DFT results

Calculations on PRhF6 [R-3] with HISS yield a largest local spin magnetic moment μ_spin of 1.771 Bohr magnetons.
With HSE06, we obtain for Al4CoAs4Se [R3m] a largest local spin magnetic moment μ_spin of 2.599 Bohr magnetons.
Calculations on rubidium vanadium chloride (RbVCl3) [P6_3/mmc] (on the lattice of CsVCl3) with r²SCAN yield a largest local spin magnetic moment μ_spin of 2.623 Bohr magnetons. Measurements on unstrained RbVCl3 (P63/mmc) find an ordered moment of 2.31 μB (for V, neutron diffraction).
With optB88-vdW+U+SOC, we obtain for MnS (manganese(II) sulfide) [Cmc2_1] a largest local spin magnetic moment μ_spin of 4.374 Bohr magnetons and a largest absolute orbital contribution to an atom's magnetic moment of 0.004 Bohr magnetons. Experimentally, MnS (α, Fm-3m) has an ordered moment of 5 μB (for Mn, low temperature, neutron diffraction).
With mBJ, we obtain for MnGa2Se4 [I-4] (-1.2% biaxial strain in the (001) plane) a largest local spin magnetic moment μ_spin of 4.244 Bohr magnetons. Measurements on unstrained MnGa2Se4 (I-4) find an ordered moment of 4.8 μB (for Mn, neutron powder diffraction at 4.2 and 3 K).
With r²SCAN, we obtain for MnK2Cl4Br2 [I4/mmm] (+2.4% biaxial strain in the (001) plane) a largest local spin magnetic moment μ_spin of 3.073 Bohr magnetons, a strain energy per atom of 1.976 meV atom⁻¹ and a half-trace of the in-plane stress tensor (compression negative) of 0.459 GPa.
Calculations on cadmium ruthenium fluoride (CdRuF6) [R-3] with r²SCAN yield a largest local spin magnetic moment μ_spin of 1.325 Bohr magnetons.
Calculations on barium cobalt germanide (Ba2CoGe) [Cm] with HSE06 (remark: doubtful) yield a largest local spin magnetic moment μ_spin of 2.021 Bohr magnetons.
With PBEsol0, we obtain for strontium iron oxide (SrFe2O6) [P-31m] (on the lattice of SrRu2O6) a largest local spin magnetic moment μ_spin of 2.967 Bohr magnetons.
With HSE06, we obtain for strontium iron tantalum oxide (Sr2FeTaO6) [Fm-3m] (remark: not the ground state) a largest local spin magnetic moment μ_spin of 4.192 Bohr magnetons.
Calculations on Gd2O2S (GOS) [P-3m1] (on the lattice of Er2O2S) with WC yield a largest local spin magnetic moment μ_spin of 6.876 Bohr magnetons. As measured, unstrained Gd2O2S (P-3m1) has an ordered moment of 6.78 μB (powder, for Gd, 1.8 K, magnetisation plateau above 12 T).
With HSE12s, we obtain for iron gallium telluride (FeGa2Te4) [P-42m] (remark: not the ground state) a largest local spin magnetic moment μ_spin of 3.625 Bohr magnetons.
With r²SCAN+rVV10, we obtain for sodium manganese hydride (Na3MnH6) [R-3] (-2.4% biaxial strain in the (11-20) plane) a largest local spin magnetic moment μ_spin of 1.665 Bohr magnetons, a strain energy per atom of 2.907 meV atom⁻¹ and a half-trace of the in-plane stress tensor (compression negative) of -1.877 GPa.
Calculations on cesium molybdenum bromide (Cs2MoBr5) [P4/mmm] with r²SCAN (remark: not the ground state; doubtful: two programs disagree under PBEsol) yield a largest local spin magnetic moment μ_spin of 2.382 Bohr magnetons.
With HSE03, we obtain for iron aluminum hydride (FeAlH6) [R-3] a largest local spin magnetic moment μ_spin of 0.942 Bohr magnetons.
Calculations on CrGa2S4 [P-3m1] (-1.5% biaxial strain in the (0001) plane) with HSE06 yield a largest local spin magnetic moment μ_spin of 3.667 Bohr magnetons.
With HISS, we obtain for O (oxygen) [P4_2/mnm] (at 3 GPa) a largest local spin magnetic moment μ_spin of 0.658 Bohr magnetons.
Calculations on scandium niobium vanadium oxide (Sc2NbVO7) [Cm] with AM05+U yield a largest local spin magnetic moment μ_spin of 1.801 Bohr magnetons.
With rVV10, we obtain for magnesium vanadium iodide (MgVI4) [R-3m] (+3.6% uniaxial strain along [11-20]) a largest local spin magnetic moment μ_spin of 2.783 Bohr magnetons, a strain energy per atom of 5.797 meV atom⁻¹ and a stress along the uniaxial loading direction (positive for tension) of 1.508 GPa.
With PBEsol+SOC, we obtain for Ni4SnSiO8 [F-43m] (at 8 GPa) a largest local spin magnetic moment μ_spin of 1.537 Bohr magnetons and a largest absolute orbital contribution to an atom's magnetic moment of 0.136 Bohr magnetons.
Calculations on barium iridium zinc oxide (Ba2IrZnO6) [Fm-3m] with r²SCAN (remark: not the ground state) yield a largest local spin magnetic moment μ_spin of 1.313 Bohr magnetons.
With LAK, we obtain for VCrBa2SO5 [I4mm] (remark: not the ground state) a largest local spin magnetic moment μ_spin of 2.817 Bohr magnetons.
Calculations on lead nickel tin oxide (PbNi2Sn2O7) [I4/mmm] (on the lattice of BaNi2Sn2O7) with HSE06 yield a largest local spin magnetic moment μ_spin of 1.754 Bohr magnetons.
With HSE06, we obtain for PdNiF6 [R-3] (+0.75% shear strain between [0001] and [11-20]) a largest local spin magnetic moment μ_spin of 1.794 Bohr magnetons, a strain energy per atom of 0.109 meV atom⁻¹ and a shear stress of 0.386 GPa.
Calculations on rubidium vanadium iodide (RbVI3) [P6_3/mmc] with B3LYP (remark: not the ground state) yield a largest local spin magnetic moment μ_spin of 2.829 Bohr magnetons. In the lab, RbVI3 (P63/mmc) shows an ordered moment of 1.4 μB (for V, extrapolated to 0 K).
Calculations on CrSbF6 [R-3] with OFR2 yield a largest local spin magnetic moment μ_spin of 2.816 Bohr magnetons.
With B1WC, we obtain for CoSiO3 (cobalt metasilicate) [Pmma] a largest local spin magnetic moment μ_spin of 2.687 Bohr magnetons.
With HSE06, we obtain for barium lanthanum ruthenium oxide (Ba2LaRuO6) [P-1] (remark: not the ground state) a largest local spin magnetic moment μ_spin of 1.887 Bohr magnetons. Experiment gives it an ordered moment of 1.96 μB (powder, for Ru, neutron diffraction).
Calculations on praseodymium gallium selenide (PrGaSe2) [Pm] with r²SCAN yield a largest local spin magnetic moment μ_spin of 1.919 Bohr magnetons.
With r²SCAN+D3(BJ), we obtain for GdHBr2 [P6_3/mmc] (on the lattice of ErHBr2) a largest local spin magnetic moment μ_spin of 6.828 Bohr magnetons.
With rev-vdW-DF2+U, we obtain for CrK2OCl5 [Cm] a largest local spin magnetic moment μ_spin of 1.415 Bohr magnetons.
Calculations on In2MnZnF6 [Fm-3m] (-2% biaxial strain in the (110) plane) with PBEsol yield a largest local spin magnetic moment μ_spin of 4.286 Bohr magnetons, a strain energy per atom of 3.747 meV atom⁻¹ and a half-trace of the in-plane stress tensor (compression negative) of -2.142 GPa.